| Crystal | Space group | System | experiment | Theory | Remark | Result |
|---|---|---|---|---|---|---|
| orthorhombic CuPS₂ | Pnma | - | - | DFT (LDA) | doubtful: the gap is so narrow that the bands may be inverted | me* 0.35 m_e |
| In4SeS3 | Pm | - | - | DFT-PBEsol | - | softest optical mode frequency at q = 0 (negative if unstable) 39.20 1/cm |
| monoclinic Cd₂MnTe₃ | Cm | +3% uniaxial strain along [010], other dimensions held | - | DFT (LDA) | - | net spin moment 0.00 μB/atom |
| trigonal InGa₂BP₄ | P3m1 | P3m1 order with 40% unlike pairs | - | DFT-PBE | - | V/N 19.8 Å³/atom |
| cubic K₄SnS₄ | P4̄3m | - | - | DFT-PBE | - | V/N 31.5 Å³/atom |
| rhombohedral Cr₂AlSbSe₆ | R3 | - | - | DFT-PBEsol | - | me* 0.85 m_e |
| rhombohedral lanthanum ferrite | R3̄c | - | LaFeO3 (Pnma): ordered moment = 3.77 μB (powder, for Fe, time-of-flight neutron diffraction) | DFT-PBEsol | doubtful | largest local spin magnetic moment μ_spin 3.652 μ_B |
| hexagonal LiMgPt₄ | P6̄ | +3.6% biaxial strain in the (0001) plane | - | DFT-PBEsol | - | electronic density of states near the Fermi level (within about 0.2 eV) 0.538 states/eV per atom; E_strained − E_unstrained 37.93 meV atom⁻¹; ⟨σ∥⟩ (tension positive) 10.48 GPa |
| monoclinic CoNi₃Si₈ | C2/m | +2% uniaxial strain along [010] | - | MS2 | - | electronic density of states near the Fermi level (within about 0.4 eV) 0.179 states/eV per atom; E_strained − E_unstrained 2.185 meV atom⁻¹; σ (uniaxial, tension positive) 2.733 GPa |
| tetragonal Sr₂HfSnO₆ | I4/m | - | - | DFT-PBEsol | - | calculated direct band gap 3.817 eV |
| CoAuSe4 | P21/c | - | - | DFT-PBE | - | V/N 19.7 Å³/atom |
| cubic barium titanate | Pm3̄m | - | refractive index = 2.4 (cubic, single crystal, approximate, above Curie point, interferometry); BaTiO3 (P4mm): size of the birefringence = 0.097 (single crystal, at 450 nm); BaTiO3 (tetragonal perovskite, P4mm): electronic permittivity = 5.3 (single crystal, ellipsometry) | DFT-PBE | - | softest optical mode frequency at q = 0 (negative if unstable) -249.3 1/cm; ε∞ (isotropic average) 6.802; n_avg (long-wavelength limit, mean over directions) 2.608; linear birefringence (e-ray index minus o-ray index) 0.000 |
| rhombohedral PbSiPSb | R3m | - | - | LAK | doubtful: it includes the strain energy of another functional's geometry | formation enthalpy 0.02 eV/atom |
| rhombohedral yttrium orthoaluminate (YAlO₃) | R32 | -2% biaxial strain in the (0001) plane | - | MS2 | - | calculated direct band gap 5.102 eV |
| tetragonal HfMoN₂ | P4/mmm | on the lattice of HfZrN2 | - | DFT-PBEsol | - | calculated band-gap energy 0.00 eV |
| monoclinic HfWO₄ | P2₁ | - | - | DFT (LDA) | - | calculated band-gap energy 0.00 eV |
| orthorhombic Mg₂TlAlCl₈ | Cmmm | at 0.5 GPa | - | HSE06@PBE | - | calculated band-gap energy 2.85 eV |
| Sr₂FeO₂I₂ | - | sheet | - | DFT-PBE | - | net spin moment 0.52 μB/atom |
| monoclinic ordered W₀.₅Mo₁.₅N | C2/m | +1% biaxial strain in the (010) plane | - | DFT (r2SCAN) | - | calculated band-gap energy 0.00 eV |
| Cu2GaAl2 | P3m1 | at 4 GPa | - | DFT-PBEsol | - | V/N 14.0 Å³/atom |
| rhombohedral YLuO₃ | R32 | - | - | DFT-PBEsol | - | polycrystalline shear modulus in the Voigt-Reuss-Hill approximation 68.15 GPa; modulus of elasticity (Hill average) 178.2 GPa; elastic stiffness coefficient c11 278.5 GPa; elastic stiffness coefficient c12 140.0 GPa; elastic stiffness coefficient c13 99.99 GPa |
| monoclinic Tl₂BiSbSe₄ | C2/m | +2% biaxial strain in the (010) plane | - | DFT-PBEsol | - | V/N 28.9 Å³/atom |
| tetragonal praseodymium oxychloride (PrOCl) | P4/nmm | -3% biaxial strain in the (001) plane | - | SevenNet-0 (machine-learned potential) | - | E_strained − E_unstrained 13.10 meV atom⁻¹; ⟨σ∥⟩ (tension positive) -3.661 GPa |
| monoclinic W₃MoSe₂Te₆ | Pm | +0.5% biaxial strain in the (001) plane | - | PBE+D3(BJ) | - | longest Te bond length in the first coordination shell 2.826 Å; ε⊥ (normal to the (001) plane) -0.713 % |
| rhombohedral Cs₄HfTiCl₁₂ | R3̄m | - | - | PET-OMat-S (machine-learned potential) | without LO-TO splitting | maximum zone-center phonon frequency (no LO-TO splitting) 338 1/cm |
| trigonal ordered ZnS₀.₆₂₅Se₀.₃₇₅ | P3m1 | +2% uniaxial strain along [1-100], other dimensions held | - | PET-OMat-S (machine-learned potential) | - | E_strained − E_unstrained 2.819 meV atom⁻¹; σ (uniaxial, tension positive) 2.072 GPa |
| orthorhombic Ge₃SO₆ | Cmcm | - | - | rev-vdW-DF2 | - | calculated direct band gap 2.771 eV |
| monoclinic Cs₃GaO₃ | C2/m | - | - | HSE06@PBE | - | calculated direct band gap 4.542 eV |
| orthorhombic ordered CdSe₀.₆Te₀.₄ | Imm2 | +3.38% shear strain between [100] and [001] | CdSe0.6Te0.4 (hexagonal, P63mc): band gap = 1.55 eV (film, optical absorption) | PBE0@PBE | - | calculated direct band gap 1.530 eV |
| tetragonal silver gallium telluride (AgGaTe₂) | I4̄2d | - | volume = 29.51 Å³/atom (diffraction) | PET-OMat-S (machine-learned potential) | - | V/N 31.7 Å³/atom |
| trigonal ordered Sn₀.₅Si₀.₅C | P3m1 | - | - | DFT-PBE | without LO-TO splitting | maximum zone-center phonon frequency (no LO-TO splitting) 831 1/cm |
| monoclinic GeTi₂O₆ | C2 | - | - | DFT-PBE | - | calculated direct band gap 3.718 eV |